Computed values

Calculations on TiPS (No. 71) with r2SCAN yield an average volume per atom of 15.5 A^3/atom. Calculations on Rh5Pt (No. 65) with HSE06 yield an average volume per atom of 13.8 A^3/atom. Calculations on Si2GeSn (No. 160) (+0.8% equibiaxial strain in (0001)) with GFN1-xTB (tight binding) yield an average volume per atom of 24.9 A^3/atom. With r2SCAN+D3(BJ), we obtain for RbCa2Cl5 (No. 71) (at p = 3 GPa) an average volume per atom of 24.4 A^3/atom. Calculations on KIF2 (No. 194) (+1.5% equibiaxial strain in (10-10)) with HSE06 yield an average volume per atom of 27.2 A^3/atom. Calculations on In2Al3As3P2 (R3m) (at 4.5 GPa) with r2SCAN yield an average volume per atom of 22.7 A^3/atom. Calculations on CdIn2SnN4 (I-42m) with PBEsol yield an average volume per atom of 15.5 A^3/atom. With GFN1-xTB (tight binding), we obtain for NbTi5C6 (P-3m1) (-1.5% uniaxial strain along [0001]) an average volume per atom of 9.3 A^3/atom. With rVV10, we obtain for Sn2S2SeTe (No. 156) an average volume per atom of 26.7 A^3/atom. With PET-OMat-S (machine-learned potential), we obtain for KAsF6 (No. 148) (+1.5% axial strain in the [0001] direction) an average volume per atom of 15.4 A^3/atom. In the lab, unstrained KAsF6 (R-3) shows a volume of 14.17 Å³/atom (291 K, diffraction). Calculations on Ge3Si6C (Cm) (+3% uniaxial strain along [001]) with r2SCAN yield an average volume per atom of 19.2 A^3/atom. With MACE-MPA-0 (machine-learned potential), we obtain for BaLaAu2Sn2 (P-3m1) an average volume per atom of 29.0 A^3/atom.